Calculated properties

At the r2SCAN level, Li2MgMn3O8 (R-3m) shows an energy of formation of -2.3 eV/atom.
At the r2SCAN level, triclinic NaCuFe2Se3S (P1) shows a spin polarisation of a current along its best direction of 0.0 %, a largest altermagnetic splitting of 0.00 eV and a mean altermagnetic splitting of 0.000 eV.
At the r2SCAN+U level, RbMnCl4 (R-3) shows a volume of 28 Å³/atom.
At the PBE level, monoclinic BiVO4 (P21/m) shows a calculated least direct gap of 2.87 eV.
According to HSE06, Y5ScO9 (Cm) has a calculated band gap of 5.5 eV.
At the r2SCAN+rVV10 fit to orders, Monte Carlo level, tetragonal V3O2F4 (P41212) (transition: Curie) shows a Curie temperature by the fit to orders of 452 K.
At the r2SCAN level, hexagonal Zr2Mo3Fe (P63/mmc) shows a largest atomic moment of 2.74 μB, a magnetisation of 0.00 T, a size of the spin polarisation at Fermi level of 0.0 % and a lead of parallel spins over the best other order of -92.9 meV per magnetic atom.
According to r2SCAN+rVV10, Be3MnTe4 (I-42m) has a volume of 24 Å³/atom.
At the HSE06 level, CuSi2N3 (Cmc21) shows a calculated band gap of 3.5 eV.
According to HSE06, orthorhombic Hf2N2Te (Fmm2) has a calculated band gap of 0.5 eV.
According to r2SCAN, orthorhombic PbAl2O4 (Ama2) has a volume of 14 Å³/atom. Measurements on it find a volume of 14.14 Å³/atom (diffraction).
At the PBE level, monoclinic NaCaSbO4 (P2/m) (compare: mixture) shows a band gap in PBE of 2.06 eV.